Task: estimate the r²SCAN+U result for NiSO4·H2O [C2/c].
Answer: elastic constant C33 99.2 GPa, elastic constant C44 35.9 GPa and elastic constant C66 25.5 GPa

Q: What does rVV10 give for rocksalt CsF?
A: The elastic constant C33 is 58.5 GPa, the elastic constant C44 is 7.0 GPa and the elastic constant C66 is 7.0 GPa.
As measured, it has a C44 of 7.03 GPa (NaCl structure, single crystal, 298 K, adiabatic, ultrasonic).

Task: estimate the PBE+D3 result for zircon-type TbVO4.
Answer: elastic constant C33 306 GPa, elastic constant C44 45.0 GPa and elastic constant C66 15.6 GPa
Experimentally, it has a C66 of 13.1 GPa.

Task: estimate the vdW-DF-cx result for NbSe3 [P21/m].
Answer: elastic constant C33 106 GPa, elastic constant C44 33.8 GPa and elastic constant C66 20.1 GPa

Task: estimate the HSEsol result for BaMn2P2 [I4/mmm].
Answer: elastic constant C33 91.1 GPa, elastic constant C44 27.8 GPa and elastic constant C66 43.0 GPa

Q: What does revPBE+D3 give for brucite (Mg(OH)2)?
A: The elastic constant C33 is 84.7 GPa, the elastic constant C44 is 33.5 GPa and the elastic constant C66 is 59.6 GPa.
Experimentally, it has a C33 of 46.3 GPa (brucite, trigonal, single crystal, 300 K, Brillouin scattering) and a C44 of 21.7 GPa (brucite, trigonal, single crystal, 300 K, Brillouin scattering).

Task: estimate the HSE06+D3 result for β-GaS [P63/mmc].
Answer: elastic constant C33 49.4 GPa, elastic constant C44 12.1 GPa and elastic constant C66 46.6 GPa
As measured, GaS (P63/mmc) has a C33 of 36 GPa (295 K, ultrasound), a C44 of 8 GPa (295 K, ultrasound) and a C66 of 44.3 GPa (Brillouin scattering by Polian et al.).

Q: What does BEEF-vdW give for PbHfO3 [Pbam]?
A: The elastic constant C33 is 241 GPa, the elastic constant C44 is 73.5 GPa and the elastic constant C66 is 79.1 GPa.

Task: estimate the revPBE+D3 result for rocksalt SrTe.
Answer: elastic constant C33 92.6 GPa, elastic constant C44 14.2 GPa and elastic constant C66 14.2 GPa

Task: estimate the HSE06 hybrid DFT result for rocksalt AgCl.
Answer: elastic constant C33 53.9 GPa, elastic constant C44 7.6 GPa and elastic constant C66 7.6 GPa
Measurements on it find a C44 of 6.2 GPa (295 K).

Task: estimate the r²SCANh result for BaMnF4 [Cmc21].
Answer: elastic constant C33 71.0 GPa, elastic constant C44 21.7 GPa and elastic constant C66 23.9 GPa

Q: What does r²SCAN+D3 give for Zr2InC MAX phase?
A: The elastic constant C33 is 242 GPa, the elastic constant C44 is 82.3 GPa and the elastic constant C66 is 102 GPa.

Q: What does r²SCANh give for yttrium aluminum garnet (Y3Al5O12)?
A: The elastic constant C33 is 344 GPa, the elastic constant C44 is 117 GPa and the elastic constant C66 is 117 GPa.
When Y3Al5O12 (Ia-3d) is measured, the C44 is 115 GPa (cubic).

Task: estimate the MS2 result for Cr2O3 [R-3c].
Answer: elastic constant C33 353 GPa, elastic constant C44 157 GPa and elastic constant C66 107 GPa
Measurements on it find a C33 of 362 GPa (eskolaite, 298 K) and a C44 of 159 GPa (single crystal).

Task: estimate the optB86b-vdW result for thenardite-type Cd2SiO4.
Answer: elastic constant C33 268 GPa, elastic constant C44 21.2 GPa and elastic constant C66 39.1 GPa

Task: estimate the vdW-DF-cx result for FeOCl [Pmmn].
Answer: elastic constant C33 19.3 GPa, elastic constant C44 9.2 GPa and elastic constant C66 45.9 GPa

Task: estimate the DFT-LDA result for KCl.
Answer: elastic constant C33 59.4 GPa, elastic constant C44 6.4 GPa and elastic constant C66 6.4 GPa
Experimentally, KCl (Fm-3m) has a C44 of 6.25 GPa (single crystal, 293 K, ultrasonic).

Task: estimate the rev-vdW-DF2 result for hexagonal close-packed Tl.
Answer: elastic constant C33 52.6 GPa, elastic constant C44 7.9 GPa and elastic constant C66 4.0 GPa
As measured, it has a C33 of 52.8 GPa (single crystal, 300 K, ultrasonic pulse-echo), a C44 of 7.2 GPa (α-Tl, hcp) and a C66 of 2.7 GPa (hexagonal, single crystal, 298 K).

Task: estimate the B3LYP result for Nb2SnC MAX phase.
Answer: elastic constant C33 250 GPa, elastic constant C44 106 GPa and elastic constant C66 77.9 GPa

Q: What does vdW-DF2 give for NaCl-type BaO?
A: The elastic constant C33 is 115 GPa, the elastic constant C44 is 36.0 GPa and the elastic constant C66 is 36.0 GPa.
Experiment gives it a C44 of 34 GPa (NaCl structure).

Task: estimate the rVV10 result for rocksalt EuSe.
Answer: elastic constant C33 125 GPa, elastic constant C44 21.9 GPa and elastic constant C66 21.9 GPa
Experimentally, it has a C44 of 22.8 GPa (cubic, 77 K).

Q: What does optB88-vdW give for powellite (CaMoO4)?
A: The elastic constant C33 is 128 GPa, the elastic constant C44 is 35.8 GPa and the elastic constant C66 is 44.2 GPa.
In the lab, it shows a C33 of 126 GPa (single crystal, 293 K), a C44 of 36.8 GPa (powellite, single crystal, 298 K) and a C66 of 45.8 GPa (powellite, single crystal, 298 K).

Q: What does BEEF-vdW give for ZnSO4·7H2O [P212121]?
A: The elastic constant C33 is 29.4 GPa, the elastic constant C44 is 10.0 GPa and the elastic constant C66 is 16.2 GPa.

Q: What does DFT-LDA give for CeSn3 [Pm-3m]?
A: The elastic constant C33 is 114 GPa, the elastic constant C44 is 48.9 GPa and the elastic constant C66 is 48.9 GPa.